[r²SCAN+rVV10] BiSbF8 in P21/m: ratio of bulk to shear moduli (K/G) = 2.40, longitudinal sound velocity = 3.23 km/s, transverse elastic wave velocity vt = 1.67 km/s, average elastic wave velocity vm = 1.87 km/s, θD = 230 K, minimum phonon thermal conductivity = 0.62 W/(m·K)
[DFT-r2SCAN] HoNiGe2 in Cmcm (remark: metallic, and in good metals electrons carry most of the heat): ratio of bulk to shear moduli (K/G) = 2.59, longitudinal sound velocity = 4.39 km/s, transverse elastic wave velocity vt = 2.22 km/s, average elastic wave velocity vm = 2.49 km/s, θD = 286 K, minimum phonon thermal conductivity = 0.73 W/(m·K)
[DFT-r2SCAN] Sr2RhPd3Ge4 in P-4m2 (remark: metallic, and in good metals electrons carry most of the heat): ratio of bulk to shear moduli (K/G) = 3.31, longitudinal sound velocity = 4.17 km/s, transverse elastic wave velocity vt = 1.94 km/s, average elastic wave velocity vm = 2.18 km/s, θD = 241 K, minimum phonon thermal conductivity = 0.62 W/(m·K)
[DFT-r2SCAN] Mg2Ti2Rh3 in R-3m (remark: metallic, and in good metals electrons carry most of the heat): ratio of bulk to shear moduli (K/G) = 2.32, longitudinal sound velocity = 5.27 km/s, transverse elastic wave velocity vt = 2.76 km/s, average elastic wave velocity vm = 3.08 km/s, θD = 360 K, minimum phonon thermal conductivity = 0.92 W/(m·K)
[DFT-r2SCAN] Hf3VP4 in P3m1 (remark: metallic, and in good metals electrons carry most of the heat): ratio of bulk to shear moduli (K/G) = 1.46, longitudinal sound velocity = 5.48 km/s, transverse elastic wave velocity vt = 3.28 km/s, average elastic wave velocity vm = 3.63 km/s, θD = 418 K, minimum phonon thermal conductivity = 1.0 W/(m·K)
[DFT-r2SCAN] ScOsB2 in Pnma (remark: metallic, and in good metals electrons carry most of the heat): ratio of bulk to shear moduli (K/G) = 1.73, longitudinal sound velocity = 6.71 km/s, transverse elastic wave velocity vt = 3.84 km/s, average elastic wave velocity vm = 4.26 km/s, θD = 566 K, minimum phonon thermal conductivity = 1.6 W/(m·K)
[DFT-r2SCAN] Sr2Pd4Ge3Si in P-4m2 (remark: metallic, and in good metals electrons carry most of the heat): ratio of bulk to shear moduli (K/G) = 2.63, longitudinal sound velocity = 4.40 km/s, transverse elastic wave velocity vt = 2.21 km/s, average elastic wave velocity vm = 2.48 km/s, θD = 274 K, minimum phonon thermal conductivity = 0.68 W/(m·K)
[DFT-r2SCAN] BiTiRuO6 in P312: ratio of bulk to shear moduli (K/G) = 2.22, longitudinal sound velocity = 5.99 km/s, transverse elastic wave velocity vt = 3.18 km/s, average elastic wave velocity vm = 3.55 km/s, θD = 454 K, minimum phonon thermal conductivity = 1.3 W/(m·K)
[DFT-r2SCAN] La4CNF2 in P2/m (remark: metallic, and in good metals electrons carry most of the heat): ratio of bulk to shear moduli (K/G) = 1.88, longitudinal sound velocity = 4.63 km/s, transverse elastic wave velocity vt = 2.58 km/s, average elastic wave velocity vm = 2.88 km/s, θD = 321 K, minimum phonon thermal conductivity = 0.77 W/(m·K)
[DFT-r2SCAN] BaSr3Mg4 in P4/mmm (remark: metallic, and in good metals electrons carry most of the heat): ratio of bulk to shear moduli (K/G) = 1.70, longitudinal sound velocity = 3.57 km/s, transverse elastic wave velocity vt = 2.05 km/s, average elastic wave velocity vm = 2.28 km/s, θD = 201 K, minimum phonon thermal conductivity = 0.38 W/(m·K)
[DFT-r2SCAN] Sr2Cr3As2O2 in I4/mmm (remark: metallic, and in good metals electrons carry most of the heat): ratio of bulk to shear moduli (K/G) = 1.37, longitudinal sound velocity = 5.18 km/s, transverse elastic wave velocity vt = 3.15 km/s, average elastic wave velocity vm = 3.48 km/s, θD = 403 K, minimum phonon thermal conductivity = 0.97 W/(m·K); vs measured: Debye temperature = 320.3 K (tetragonal Sr2Mn3As2O2-type, ceramic, calorimetric, relaxation calorimetry)
[DFT-r2SCAN] Ba3Zr2TiO9 in P-3m1: ratio of bulk to shear moduli (K/G) = 1.61, longitudinal sound velocity = 7.06 km/s, transverse elastic wave velocity vt = 4.12 km/s, average elastic wave velocity vm = 4.57 km/s, θD = 563 K, minimum phonon thermal conductivity = 1.5 W/(m·K)
[r²SCAN+U] BaFe2F8 in C2: ratio of bulk to shear moduli (K/G) = 2.10, longitudinal sound velocity = 4.86 km/s, transverse elastic wave velocity vt = 2.62 km/s, average elastic wave velocity vm = 2.93 km/s, θD = 362 K, minimum phonon thermal conductivity = 0.97 W/(m·K)
[r²SCAN+rVV10] Sr8Sb5S in I-4 (remark: metallic, and in good metals electrons carry most of the heat): ratio of bulk to shear moduli (K/G) = 1.97, longitudinal sound velocity = 3.55 km/s, transverse elastic wave velocity vt = 1.96 km/s, average elastic wave velocity vm = 2.18 km/s, θD = 200 K, minimum phonon thermal conductivity = 0.40 W/(m·K)
[DFT-r2SCAN] cubic YOF in F-43m: ratio of bulk to shear moduli (K/G) = 2.10, longitudinal sound velocity = 6.94 km/s, transverse elastic wave velocity vt = 3.74 km/s, average elastic wave velocity vm = 4.18 km/s, θD = 529 K, minimum phonon thermal conductivity = 1.5 W/(m·K)
[DFT-r2SCAN] Ca2Cu2SbP in P-6m2: ratio of bulk to shear moduli (K/G) = 1.60, longitudinal sound velocity = 5.07 km/s, transverse elastic wave velocity vt = 2.96 km/s, average elastic wave velocity vm = 3.29 km/s, θD = 355 K, minimum phonon thermal conductivity = 0.81 W/(m·K)
[DFT-r2SCAN] Mg3NiRh2Sn3 in P-62m (remark: metallic, and in good metals electrons carry most of the heat): ratio of bulk to shear moduli (K/G) = 2.32, longitudinal sound velocity = 4.74 km/s, transverse elastic wave velocity vt = 2.48 km/s, average elastic wave velocity vm = 2.77 km/s, θD = 317 K, minimum phonon thermal conductivity = 0.80 W/(m·K)
[DFT-r2SCAN] Na3Cd2IrO6 in C2/m: ratio of bulk to shear moduli (K/G) = 1.99, longitudinal sound velocity = 4.87 km/s, transverse elastic wave velocity vt = 2.67 km/s, average elastic wave velocity vm = 2.98 km/s, θD = 384 K, minimum phonon thermal conductivity = 1.1 W/(m·K)
[r²SCAN+U] Ca2HfVO6 in P21/c: ratio of bulk to shear moduli (K/G) = 1.86, longitudinal sound velocity = 7.36 km/s, transverse elastic wave velocity vt = 4.12 km/s, average elastic wave velocity vm = 4.58 km/s, θD = 601 K, minimum phonon thermal conductivity = 1.7 W/(m·K)
[r²SCAN+U] NaFe2Mo3O12 in P-1: ratio of bulk to shear moduli (K/G) = 2.07, longitudinal sound velocity = 4.34 km/s, transverse elastic wave velocity vt = 2.35 km/s, average elastic wave velocity vm = 2.62 km/s, θD = 321 K, minimum phonon thermal conductivity = 0.85 W/(m·K)
[r²SCAN+rVV10] LaHBr2 in P63/mmc: ratio of bulk to shear moduli (K/G) = 1.60, longitudinal sound velocity = 3.09 km/s, transverse elastic wave velocity vt = 1.81 km/s, average elastic wave velocity vm = 2.01 km/s, θD = 203 K, minimum phonon thermal conductivity = 0.43 W/(m·K)
[DFT-r2SCAN] Y4SiAsS2 in P2/m (remark: metallic, and in good metals electrons carry most of the heat): ratio of bulk to shear moduli (K/G) = 1.46, longitudinal sound velocity = 5.79 km/s, transverse elastic wave velocity vt = 3.47 km/s, average elastic wave velocity vm = 3.83 km/s, θD = 400 K, minimum phonon thermal conductivity = 0.87 W/(m·K)
[DFT-r2SCAN] hexagonal Mg3BN3: ratio of bulk to shear moduli (K/G) = 2.61, longitudinal sound velocity = 8.23 km/s, transverse elastic wave velocity vt = 4.15 km/s, average elastic wave velocity vm = 4.65 km/s, θD = 598 K, minimum phonon thermal conductivity = 1.7 W/(m·K)
[DFT-r2SCAN] La3BeAlS7 in P63: ratio of bulk to shear moduli (K/G) = 1.77, longitudinal sound velocity = 4.94 km/s, transverse elastic wave velocity vt = 2.81 km/s, average elastic wave velocity vm = 3.12 km/s, θD = 329 K, minimum phonon thermal conductivity = 0.74 W/(m·K)
[DFT-r2SCAN] TaNbNiP in P21/m (remark: metallic, and in good metals electrons carry most of the heat): ratio of bulk to shear moduli (K/G) = 1.91, longitudinal sound velocity = 6.18 km/s, transverse elastic wave velocity vt = 3.43 km/s, average elastic wave velocity vm = 3.82 km/s, θD = 468 K, minimum phonon thermal conductivity = 1.2 W/(m·K)
[DFT-r2SCAN] KPb2 in P63/mmc (remark: metallic, and in good metals electrons carry most of the heat): ratio of bulk to shear moduli (K/G) = 2.06, longitudinal sound velocity = 2.43 km/s, transverse elastic wave velocity vt = 1.32 km/s, average elastic wave velocity vm = 1.47 km/s, θD = 134 K, minimum phonon thermal conductivity = 0.26 W/(m·K)
[DFT-r2SCAN] HfRuPtCu in Pmmm (remark: metallic, and in good metals electrons carry most of the heat): ratio of bulk to shear moduli (K/G) = 2.40, longitudinal sound velocity = 4.72 km/s, transverse elastic wave velocity vt = 2.44 km/s, average elastic wave velocity vm = 2.74 km/s, θD = 331 K, minimum phonon thermal conductivity = 0.88 W/(m·K)
[DFT-r2SCAN] Sc4GaSiO in Cmcm (remark: metallic, and in good metals electrons carry most of the heat): ratio of bulk to shear moduli (K/G) = 1.70, longitudinal sound velocity = 6.81 km/s, transverse elastic wave velocity vt = 3.91 km/s, average elastic wave velocity vm = 4.34 km/s, θD = 492 K, minimum phonon thermal conductivity = 1.2 W/(m·K)
[DFT-r2SCAN] CaLa3GaSi3 in Pmm2 (remark: metallic, and in good metals electrons carry most of the heat): ratio of bulk to shear moduli (K/G) = 1.56, longitudinal sound velocity = 4.86 km/s, transverse elastic wave velocity vt = 2.86 km/s, average elastic wave velocity vm = 3.17 km/s, θD = 319 K, minimum phonon thermal conductivity = 0.67 W/(m·K)
[r²SCAN+U] U2O(PO4)2 in Cmce: ratio of bulk to shear moduli (K/G) = 3.65, longitudinal sound velocity = 5.74 km/s, transverse elastic wave velocity vt = 2.57 km/s, average elastic wave velocity vm = 2.90 km/s, θD = 344 K, minimum phonon thermal conductivity = 0.96 W/(m·K)
[DFT-r2SCAN] Gd2Ni12As7 in P-6 (remark: metallic, and in good metals electrons carry most of the heat): ratio of bulk to shear moduli (K/G) = 2.98, longitudinal sound velocity = 5.05 km/s, transverse elastic wave velocity vt = 2.43 km/s, average elastic wave velocity vm = 2.73 km/s, θD = 341 K, minimum phonon thermal conductivity = 0.97 W/(m·K)
[DFT-r2SCAN] Sc8P3NSe4 in R-3m (remark: metallic, and in good metals electrons carry most of the heat): ratio of bulk to shear moduli (K/G) = 1.43, longitudinal sound velocity = 6.69 km/s, transverse elastic wave velocity vt = 4.02 km/s, average elastic wave velocity vm = 4.45 km/s, θD = 500 K, minimum phonon thermal conductivity = 1.2 W/(m·K)